formula	space group	case	theory	remark	result	expt.
Pd7Ag5	Pmm2, orthorhombic	neutral silver vacancy (next to 5 Ag and 7 Pd), calculated in a cell of 36 atoms	SOGGA	-	near-Fermi-level density of states (DOS, window half-width ≈ 0.4 eV) 0.949 states/eV per atom	-
ordered Hf0.75Zr0.25IrNi	Cm, monoclinic	-	AM05	-	near-Fermi-level density of states (DOS, window half-width ≈ 0.4 eV) 0.743 states/eV per atom	-
Nb4W2C5	C2, monoclinic	-	HISS	-	near-Fermi-level density of states (DOS, window half-width ≈ 0.4 eV) 0.291 states/eV per atom	-
Ta2Nb2MoP5	P-6m2, hexagonal	substitutional bismuth impurity at the tantalum site, 1 of 6 replaced	HSE06	-	near-Fermi-level density of states (DOS, window half-width ≈ 0.4 eV) 0.271 states/eV per atom	-
MgTiZn2	P4/mmm, tetragonal	substitutional mercury impurity at the zinc site, 1 of 16 replaced	GAM	-	near-Fermi-level density of states (DOS, window half-width ≈ 0.4 eV) 0.585 states/eV per atom	-
Sr2CaAu	Cmcm	-	PBEsol	-	near-Fermi-level density of states (DOS, window half-width ≈ 0.4 eV) 0.965 states/eV per atom	-
Sr2Ir4ZnSn3	P-4m2, tetragonal	neutral strontium vacancy, calculated in a cell of 30 atoms	AM05	-	near-Fermi-level density of states (DOS, window half-width ≈ 0.4 eV) 0.416 states/eV per atom	-
HfCu2Si2	I4/mmm, tetragonal	substitutional zinc impurity at the silicon site, 1 of 10 replaced	HSE06	-	near-Fermi-level density of states (DOS, window half-width ≈ 0.4 eV) 0.175 states/eV per atom	-
MgHfAs	Fmmm, orthorhombic	-	PBEsol	-	near-Fermi-level density of states (DOS, window half-width ≈ 0.4 eV) 0.399 states/eV per atom; Voigt–Reuss–Hill shear modulus 46.42 GPa; E_Hill 118.1 GPa; VRH Poisson's ratio 0.272; aggregate compressional wave velocity V_P 4.358 km s⁻¹; S-wave velocity of the polycrystalline material 2.438 km s⁻¹	-
IrCo6	P-6m2, hexagonal	substitutional palladium impurity at the cobalt site (site 4 of 7), 8.33% Pd-doped	r2SCAN	-	near-Fermi-level density of states (DOS, window half-width ≈ 0.4 eV) 0.897 states/eV per atom; spin polarisation near the Fermi level -48.82 %; M_tot per cell 21.24 μB; highest spin magnetic moment among all atomic sites 1.967 μB	-
Ca3Cu2O4Br2	I4/mmm, tetragonal	-	r²SCAN+D3(BJ)	-	near-Fermi-level density of states (DOS, window half-width ≈ 0.4 eV) 0.141 states/eV per atom	-
Nb2Pd	P4/nmm, tetragonal	-	mBEEF	-	near-Fermi-level density of states (DOS, window half-width ≈ 0.4 eV) 0.803 states/eV per atom	-
Ca2Ag5Zn5	Pmmm, orthorhombic	-	vdW-DF2	-	near-Fermi-level density of states (DOS, window half-width ≈ 0.4 eV) 0.436 states/eV per atom	-
ordered SrMg0.25Zn0.75	Pmm2, orthorhombic	neutral zinc vacancy (7-fold site), calculated in a cell of 32 atoms	PBEsol	-	near-Fermi-level density of states (DOS, window half-width ≈ 0.4 eV) 0.922 states/eV per atom	-
ordered SrSi0.25Ge0.75	Pmm2, orthorhombic	-	r²SCAN+SOC	-	near-Fermi-level density of states (DOS, window half-width ≈ 0.4 eV) 0.352 states/eV per atom	-
La2Ni3GaGe4	P-4m2, tetragonal	-	GAM	-	near-Fermi-level density of states (DOS, window half-width ≈ 0.4 eV) 0.462 states/eV per atom	-
In6AlP3As4	Cm, monoclinic	substitutional silicon impurity at the arsenic site (site 4 of 4), 1 of 12 replaced	PBEsol	-	near-Fermi-level density of states (DOS, window half-width ≈ 0.4 eV) 0.439 states/eV per atom	-
Sr2WAgO6	C2/m, monoclinic	substitutional lanthanum impurity at the strontium site, 1 of 6 replaced	r2SCAN	-	near-Fermi-level density of states (DOS, window half-width ≈ 0.4 eV) 0.202 states/eV per atom	-
Ca3Mg4Ge4	C2/m, monoclinic	neutral magnesium vacancy, calculated in a cell of 33 atoms	r2SCAN	-	near-Fermi-level density of states (DOS, window half-width ≈ 0.4 eV) 0.208 states/eV per atom	-
Ag8CuIn3	P3m1	neutral Ag-on-Cu antisite, 48-atom cell	HSE06	doubtful: the cells may differ in a second way, such as a distortion that only some of them made, so their differences needn't come from the stated change	near-Fermi-level density of states (DOS, window half-width ≈ 0.4 eV) 0.228 states/eV per atom	-
NaCl-type cupric oxide	-	-	vdW-DF3-opt2	-	near-Fermi-level density of states (DOS, window half-width ≈ 0.4 eV) 0.727 states/eV per atom; Voigt–Reuss–Hill shear modulus 36.80 GPa; E_Hill 104.0 GPa; C11 231.0 GPa; C12 181.0 GPa; C44 47.65 GPa	CuO (C2/c): shear modulus = 47 GPa (polycrystal, measured elastic data extrapolated to full density), Young's modulus = 125 GPa (polycrystal, measured elastic data extrapolated to full density)
L10 NbIr	-	-	LDA (VWN)	-	near-Fermi-level density of states (DOS, window half-width ≈ 0.4 eV) 0.855 states/eV per atom	-
RuRh2Al3	P4/mmm, tetragonal	neutral hydrogen interstitial, calculated in a cell of 24 atoms	optB88-vdW	-	near-Fermi-level density of states (DOS, window half-width ≈ 0.4 eV) 0.234 states/eV per atom	-
MgRh2Al	P4/mmm, tetragonal	substitutional indium impurity at the magnesium site, 1 of 8 replaced	HSE06	-	near-Fermi-level density of states (DOS, window half-width ≈ 0.4 eV) 0.224 states/eV per atom	-